DFT results

With TPSS, we obtain for Au₂S (space group Pn-3m) a computed Eg^dir of 2.135 eV.
Calculations on Si₃C₅ (space group P-43m) with Tersoff (force field) yield a volume per atom of 9.5 Å3/atom.
With DFT (PBE), we obtain for Lu (space group P6₃/mmc) (at 8 GPa) (remark: without LO-TO splitting) a top zone-centre optical mode of 146 cm⁻¹.
With DFT (PBEsol), we obtain for ordered Al₀.₂₅Ga₀.₇₅P (space group P-43m) a bulk modulus K of 85 GPa.
Calculations on KH (space group Fm-3m) with DFT (PBE) yield a GH of 10.61 GPa, a polycrystalline Young's modulus (Hill) of 25.36 GPa, a stiffness matrix element C11 of 28.56 GPa, a stiffness matrix element C12 of 6.47 GPa, a stiffness matrix element C44 of 10.33 GPa and a Poisson's ratio (Voigt–Reuss–Hill average) of 0.195.
With PET-OMat-S (machine-learned potential), we obtain for Ti3NbN4 (space group Pm-3m) a longitudinal wave velocity of the polycrystalline aggregate of 8.768 km/s, an isotropic aggregate VS of 4.926 km/s and a Debye temperature from elastic wave velocities of 756.7 K.
With DFT (LDA), we obtain for CsI (space group Fm-3m) a GH of 5.16 GPa, a polycrystalline Young's modulus (Hill) of 13.71 GPa, a stiffness matrix element C11 of 34.37 GPa, a stiffness matrix element C12 of 2.78 GPa and a stiffness matrix element C44 of 1.86 GPa. Measurements on CsI (CsCl type, Pm-3m) find a shear modulus of 7.28 GPa (295 K, Hill average of measured single-crystal constants, ultrasonic pulse). Measurements on CsI (cubic, Pm-3m) find a Young's modulus of 18 GPa (293 K, polycrystal average from single-crystal data).
Calculations on WNbSi₄ (space group P4/mmm) with DFT (PBE) yield an E_form of -0.40 eV atom⁻¹.
With DFT (LDA), we obtain for CuAgAl₂S₄ (space group I-4) a longitudinal wave velocity of the polycrystalline aggregate of 5.778 km/s, an isotropic aggregate VS of 2.766 km/s and a Debye temperature from elastic wave velocities of 348.1 K.
Calculations on BeSO₄ (space group I-4) ((001) plane strained biaxially by +1.2%) with GLLB-SC yield a CBM effective mass of 0.68 m0.
Calculations on zinc blende CdS ((001) plane strained biaxially by +2.4%) with PBEsol+D3 yield a hole effective mass (harmonic mean over directions) of 0.293 m0, a total energy per atom referenced to zero strain of 3.890 meV per atom and an average in-plane stress (σxx + σyy)/2 (tensile > 0) of 1.035 GPa. Experiment gives unstrained CdS (P63mc) a hole mass of 0.81 m_e (300 K).
Calculations on ordered AlP₀.₅Sb₀.₅ (space group P-4m2) with GW (G0W0@PBEsol) yield a computed energy gap of 1.17 eV.
With WC, we obtain for rock salt TiC a computed energy gap of 0.00 eV.
With AM05, we obtain for α-Sn a volume per atom of 35.3 Å3/atom. In experiments on it, the volume is 34.19 Å³/atom (diffraction).
Calculations on ordered Ti₀.₅Zr₀.₅Ni (space group Fm-3m) (lattice parameters set to TiNi₂Al values) with SevenNet-0 (machine-learned potential) (remark: without LO-TO splitting) yield a top zone-centre optical mode of 248 cm⁻¹.
With DFT (PBEsol), we obtain for cristobalite-type BAsO4 (space group I-4) (+1.5% biaxial strain in the (001) plane) a bulk modulus K of 50 GPa. Measurements on BAsO4 (I-4) find a bulk modulus of 49 GPa (powder, high-pressure X-ray diffraction).